Benchmark for SnWO4 (P213)

### Highest zone-center phonon (calculated without LO-TO splitting)
| source | value | notes |
|---|---|---|
| DFT (r2SCAN) | 972 cm⁻¹ | calculated |
| DFT-PBEsol | 952.5 cm⁻¹ | calculated |
| r2SCANh | 992 cm⁻¹ | calculated |
| CHGNet 0.3.0 (machine-learned potential) | 865.5 cm⁻¹ | calculated |
| r2SCAN+rVV10 | 970 cm⁻¹ | calculated |
| measured | 955.8 cm⁻¹ | Raman and infrared spectroscopy |

### Lattice constant a
| source | value | notes |
|---|---|---|
| DFT (r2SCAN) | 7.348 Å | calculated |
| measured | 7.299 Å | - |

### Bulk modulus
| source | value | notes |
|---|---|---|
| r2SCAN+U+rVV10 | 27 GPa | calculated |
| DFT (r2SCAN) | 19 GPa | calculated |
| DFT-PBEsol | 19 GPa | calculated |
| measured | 22.9 GPa | powder, synchrotron XRD in a diamond-anvil cell |

### Band gap
| source | value | notes |
|---|---|---|
| DD-RSH-CAM with spin-orbit coupling | 5.58 eV | calculated |
| DFT (LDA) | 3.60 eV | calculated |
| PBE0 | 5.70 eV | calculated |
| hybrid DFT (HSE06) | 4.72 eV | calculated |
| DFT (r2SCAN) | 3.97 eV | calculated |
| r2SCAN+rVV10 | 3.84 eV | calculated |
| r2SCAN+U | 4.04 eV | calculated |
| ωB97X | 9.53 eV | calculated |
| optB86b-vdW | 3.59 eV | calculated |
| r2SCANh | 4.68 eV | calculated |
| DFT-PBEsol | 3.62 eV | calculated |
| AM05 | 3.60 eV | calculated |
| r2SCAN+U+rVV10 | 3.91 eV | calculated |
| TASK | 4.28 eV | calculated |
| measured | 2.91 eV | optical gap, β, powder, microcubes |
| measured | 2.6 eV | β, cubic |